DFT results

Q: What does PET-OMat-S (machine-learned potential) give for trigonal Te?
A: The C44 is 22.76 GPa, the Poisson's ratio νH in the Hill approximation is 0.295, the polycrystalline longitudinal elastic wave velocity vl is 2.570 km s⁻¹, the S-wave velocity of the polycrystalline material is 1.385 km s⁻¹ and the elastic Debye temperature θD is 140.5 K.
When it is measured, the C44 is 30.94 GPa (single crystal), the Poisson's ratio is 0.33 (hexagonal), the longitudinal speed of sound is 2610 m/s, or 2.61 km/s, the transverse speed of sound is 1.41 km/s (polycrystal, 98% dense, ultrasonic pulse-echo) and the Debye temperature is 153 K (low temperature limit).

Task: estimate the PET-MAD-S 1.6 (machine-learned potential) result for PbMg2Se3 [P-3m1].
Answer: C44 39.05 GPa, Poisson's ratio νH in the Hill approximation 0.250, polycrystalline longitudinal elastic wave velocity vl 4.251 km s⁻¹, S-wave velocity of the polycrystalline material 2.453 km s⁻¹ and elastic Debye temperature θD 283.4 K

Q: What does MACE-MPA-0+D3(BJ) (machine-learned potential) give for YIn2GaO6 [R3]?
A: The C44 is 59.35 GPa, the Poisson's ratio νH in the Hill approximation is 0.326, the polycrystalline longitudinal elastic wave velocity vl is 6.042 km s⁻¹, the S-wave velocity of the polycrystalline material is 3.069 km s⁻¹ and the elastic Debye temperature θD is 441.2 K.

Task: estimate the SevenNet-0+D3(BJ) (machine-learned potential) result for Hf2ZnMgO6 [R3, #146].
Answer: C44 53.81 GPa, Poisson's ratio νH in the Hill approximation 0.333, polycrystalline longitudinal elastic wave velocity vl 5.518 km s⁻¹, S-wave velocity of the polycrystalline material 2.763 km s⁻¹ and elastic Debye temperature θD 408.2 K

Task: estimate the SevenNet-0+D3(BJ) (machine-learned potential) result for Sb2S3 [R-3m, #166].
Answer: C44 17.38 GPa and Poisson's ratio νH in the Hill approximation 0.360

Q: What does DFT-PBEsol give for CuIn2SbS2 [I-4m2]?
A: The C44 is 24.84 GPa, the Poisson's ratio νH in the Hill approximation is 0.350, the polycrystalline longitudinal elastic wave velocity vl is 4.016 km s⁻¹, the S-wave velocity of the polycrystalline material is 1.927 km s⁻¹ and the elastic Debye temperature θD is 220.8 K.

Q: What does DFT-PBEsol give for VSrAs2 [I4/mmm, #139]?
A: The C44 is 44.71 GPa.

Task: estimate the DFT-PBEsol result for Pd [Fm-3m, #225].
Answer: C44 77.62 GPa, Poisson's ratio νH in the Hill approximation 0.379, polycrystalline longitudinal elastic wave velocity vl 4.774 km s⁻¹, S-wave velocity of the polycrystalline material 2.108 km s⁻¹ and elastic Debye temperature θD 290.3 K
As measured, it has a C44 of 72 GPa (fcc, 300 K), a Poisson's ratio of 0.394 (fcc, 298 K, annealed), a longitudinal speed of sound of 4.68 km/s (polycrystal), a transverse speed of sound of 1900 m/s, or 1.9 km/s (fcc) and a Debye temperature of 275 K (from elastic constants, elastic constants extrapolated to 0 K).

Task: estimate the GFN1-xTB (tight binding) result for SnSi5 [P3m1, #156].
Answer: C44 30.62 GPa

Q: What does PET-OMat-S (machine-learned potential) give for ReTcO6 [P4/mmm]?
A: The C44 is 68.58 GPa.

Task: estimate the PET-OMAD-S (machine-learned potential) result for NaCs5Se3 [P-62m, #189].
Answer: C44 1.05 GPa and Poisson's ratio νH in the Hill approximation 0.383

Q: What does PET-OMAD-S (machine-learned potential) give for Li3Bi [P63/mmc]?
A: The C44 is 11.69 GPa, the Poisson's ratio νH in the Hill approximation is 0.183, the polycrystalline longitudinal elastic wave velocity vl is 3.271 km s⁻¹, the S-wave velocity of the polycrystalline material is 2.038 km s⁻¹ and the elastic Debye temperature θD is 243.9 K.